Compound; Space group; Case; Functional; Remark; Result; experimental value
Ga₄NPAs₂; #121; -; r2SCAN+D3(BJ); -; cell volume per atom 18 Å3/atom; -
SrRuCoAs₂; #119; K atom occupying a Sr lattice site, on 1 of 5 sublattice sites; r2SCAN+SOC; -; near-Fermi-level density of states (DOS, window half-width ≈ 0.4 eV) 0.373 states/eV per atom; -
Fe₂Pt₂Ni₃; #139; (101) surface plane, slab thickness = 7.8 Å; PET-OMat-S (machine-learned potential); -; surface energy per unit area 2.2 J/m^2; -
Y₂ScIn₃Se₆; #12; (010) surface plane, slab thickness = 6.0 Å; r2SCAN; -; EA 3.4 eV; -
Ca₂Ir₃PdGe₄; #115; neutral Pd antisite on the Ca site, 30-atom supercell; HSE06; -; near-Fermi-level density of states (DOS, window half-width ≈ 0.4 eV) 0.339 states/eV per atom; -
Pd₈AgZn₂; -; (010)-oriented slab, ~10 Å thick, indexed on the ordered crystal's axes, outermost Pd replaced by Au; HSE06; doubtful; near-Fermi-level density of states (DOS, window half-width ≈ 0.2 eV) 0.373 states/eV per atom; -
Pb₂SnMgTeS₃; #2; -; PBEsol; -; formation energy from the elements -0.6 eV atom⁻¹; -
cubic perovskite KFeF₃; -; Ba atom occupying a K lattice site, on 1 of 8 sublattice sites; PBEsol; -; substitutional energy -1.1 eV; -
Cs₂SiH₆; #164; neutral Si vacancy, 54-atom supercell, referenced to the pure elements; r2SCAN+SOC; doubtful: it includes the strain energy of another functional's geometry; defect formation enthalpy ΔHf 2.2 eV; -
In₂GaAlTe₄; #5; (100) surface plane, slab thickness = 10.5 Å; HSE06; doubtful: the cells may differ in a second way, such as a distortion that only some of them made, so their differences needn't come from the stated change; EA 4.7 eV; -
MnPdP; P4/nmm; neutral Pd vacancy, 24-atom cell, from the pure elements; TM; doubtful: it includes the strain energy of another functional's geometry; defect formation enthalpy ΔHf 1.6 eV; -
CaPtGa₂; #63; (001) surface plane, slab thickness = 6.9 Å; HSE06; -; electron work function 3.9 eV; -
FePd₂Ni₅; #139; -; PBEsol; -; "near-Fermi-level density of states (DOS, window half-width ≈ 0.2 eV) 0.924 states/eV per atom; spin polarisation in the vicinity of the Fermi level -58.99 %; arithmetic mean of the Voigt and Reuss shear moduli 94.39 GPa; isotropic Young's modulus in the Voigt–Reuss–Hill (VRH) scheme 247.3 GPa; second-order elastic constant C11 306.4 GPa; second-order elastic constant C12 170.2 GPa"; -
TiSnPtS₆; #146; two-dimensional structure, N = 3 layers; r2SCAN+D3(BJ); doubtful: the cells may differ in a second way, such as a distortion that only some of them made, so their differences needn't come from the stated change; EA 5.7 eV; -
Y₂RuCo; #225; (110) surface plane, slab thickness = 9.4 Å; r2SCAN; -; magnetic moment 0.4 μB per atom; -
La₃GaO; #12; neutral La vacancy (15-fold site), 30-atom supercell; PBEsol; -; near-Fermi-level density of states (DOS, window half-width ≈ 0.4 eV) 0.945 states/eV per atom; -
KTlSe₃; #36; Zn atom occupying a Tl lattice site, on 1 of 8 sublattice sites; HSE06; -; "theoretical maximum gap around the Fermi energy 0.590 eV; theoretical ε(lowest unoccupied) − ε(highest occupied) 0.000 eV"; -
AlB2-type TbB₂; -; -; r2SCAN; -; "near-Fermi-level density of states (DOS, window half-width ≈ 0.2 eV) 0.933 states/eV per atom; Fermi velocity averaged over the Fermi surface 1.797 10⁵ m/s; spin polarisation in the vicinity of the Fermi level -76.78 %; largest single-site spin moment (m_max) 6.175 μB"; ordered moment = 8.3 μB (for Tb, 5 K, neutron powder diffraction)
MoSSe; -; Cl substituting for Se in a sheet, 1 in 12; PBEsol; doubtful; electron work function 4.0 eV; -
Al₄Si₄Te₃Se; #6; -; r2SCAN+rVV10; doubtful; CBM effective mass 0.70 m_e; -
BeZnS2; Pmn21; -; v2-sregTM; -; CBM effective mass 0.40 m_e; -
MgB₄; #62; Cd atom occupying a B lattice site (4-fold site), on 1 of 32 sublattice sites; r2SCAN+SOC; -; theoretical ε(lowest unoccupied) − ε(highest occupied) 0.000 eV; -
In₆P₂As₃Sb; #5; neutral Sb antisite on the P site (site 1 of 2), 36-atom supercell; r2SCAN; -; "mean radial shift ⟨Δr⟩ of the defect's first neighbours (negative if inward) 0.184 Å; displacement d_max of the most displaced host atom 0.193 Å"; -
Ca2Mn2O2SSe; P1; Cu substituting for Mn (9-fold site), 1 in 8; BEEF-vdW; -; "M_tot per cell 4 μB; largest single-site spin moment (m_max) 4.167 μB"; -
cubic Y₂O₃; #206; W atom occupying an Y lattice site (site 2 of 2), on 1 of 16 sublattice sites; PBEsol+SOC; -; "M_tot per cell 2.933 μB; magnitude of the largest atomic orbital magnetic moment 0.283 μB"; -
BaPb₃Se₃S; #139; -; SevenNet-0 (machine-learned potential); doubtful: the cell and its end members may not have kept one structure; E_mix (ref. BaPb₃S₄ and BaPb₃Se₄, both P4/mmm) 12.30 meV atom⁻¹; -
Ge₂SeTe; -; two-dimensional structure, at an in-plane biaxial strain of +0.75%; LDA; doubtful; EA 3.8 eV; -
Mn₆Fe₄CoGe; #38; -; PBEsol; -; average distance between Fe and its 8 nearest neighbours 2.423 Å; -
LaAu₄; #139; (001) surface plane, slab thickness = 7.2 Å; r2SCAN+SOC; -; near-Fermi-level density of states (DOS, window half-width ≈ 0.2 eV) 0.410 states/eV per atom; -
Pd₆Ag₅Sn; #10; neutral Pd antisite on the Ag site (next to 4 Ag and 8 Pd), 24-atom supercell, referenced to the pure elements; PET-OMat-S (machine-learned potential); -; defect formation enthalpy ΔHf 0.2 eV; -
orthorhombic MgSiN₂; -; Se atom occupying a N lattice site (site 2 of 2), Se doping level: 12.5%; r2SCAN; -; "M_tot per cell 1 μB; largest single-site spin moment (m_max) 0.079 μB"; -
Mg₂Pb₃S₃Se₂; #166; (112̄0) surface plane, slab thickness = 8.0 Å; PBEsol; -; VBM depth below vacuum 5.1 eV; -